DFT results

At the GGA-PBEsol level, Al$_{3}$Co$_{3}$HfRu$_{3}$Zr$_{2}$ [#44] shows a bulk modulus K of 198 GPa.
At the GGA-PBEsol level, CoGaLiTa [#216] shows a bulk modulus K of 170 GPa.
Measurements on MnTe (F-43m) find a bulk modulus of 37 GPa (film, from Brillouin-scattering elastic constants). At the MACE-MPA-0 (machine-learned potential) level, zinc blende MnTe shows a bulk modulus K of 37 GPa.
At the HSE06 hybrid DFT level, Nb5W3 [Cmmm] shows a bulk modulus K of 232 GPa.
According to MACE-MPA-0 (machine-learned potential), Al$_{3}$IrLa [#107] has a bulk modulus K of 83 GPa.
At the GGA-PBEsol level, Cr$_{3}$Fe$_{2}$Ir$_{4}$ [#71] (remark: not the ground state; doubtful) shows a bulk modulus K of 215 GPa.
According to GGA-PBEsol, Ag$_{5}$Au$_{3}$ [#119] has a bulk modulus K of 139 GPa.
At the SevenNet-0 (machine-learned potential) level, F$_{6}$GeK$_{2}$ [#164] shows a bulk modulus K of 26 GPa.
At the r2SCAN meta-GGA level, Co$_{3}$Ni$_{4}$RuSi$_{4}$ [#6] shows a bulk modulus K of 208 GPa.
At the GGA-PBEsol level, Ge$_{3}$La$_{4}$SiZn$_{4}$ [#5] shows a bulk modulus K of 79 GPa.
According to GGA-PBEsol, BaAg2VS4 [I222] has a bulk modulus K of 46 GPa.
At the MACE-MPA-0 (machine-learned potential) level, AsCoFeLaN [#36] shows a bulk modulus K of 112 GPa.
At the MACE-MPA-0+D3(BJ) (machine-learned potential) level, AsBe$_{2}$Ge$_{2}$PSb$_{2}$ [#1] shows a bulk modulus K of 74 GPa.
At the GGA-PBEsol level, ZnSnO3 [Pnc2] shows a bulk modulus K of 173 GPa.
At the PET-OMat-S (machine-learned potential) level, Cs4Ca4AsPSb2 [I4mm] shows a bulk modulus K of 17 GPa.
At the GGA-PBEsol level, Br$_{7}$CsLuY [#38] shows a bulk modulus K of 30 GPa.
According to r2SCAN meta-GGA, CrMn2Ni [Fm-3m] (remark: doubtful) has a bulk modulus K of 134 GPa.
According to GGA-PBEsol, CaIrSn [#189] has a bulk modulus K of 103 GPa.
At the PET-OMAD-S (machine-learned potential) level, As$_{2}$B$_{8}$BiP$_{2}$Sb$_{3}$ [#6] shows a bulk modulus K of 118 GPa.
According to SevenNet-0 (machine-learned potential), AuCu$_{2}$Pd$_{2}$ [#63] has a bulk modulus K of 150 GPa.
At the MACE-MPA-0+D3(BJ) (machine-learned potential) level, Ca$_{2}$InLaS$_{2}$Se$_{2}$ [#10] shows a bulk modulus K of 40 GPa.
According to GGA-PBEsol, Ba$_{8}$Pt$_{3}$S [#166] has a bulk modulus K of 16 GPa.
According to PET-OMAD-S (machine-learned potential), Cd$_{4}$SSe$_{2}$Te [#38] has a bulk modulus K of 49 GPa.
At the PET-OMat-S (machine-learned potential) level, Fe$_{4}$Pt$_{3}$Re [#42] (remark: not the ground state) shows a bulk modulus K of 275 GPa.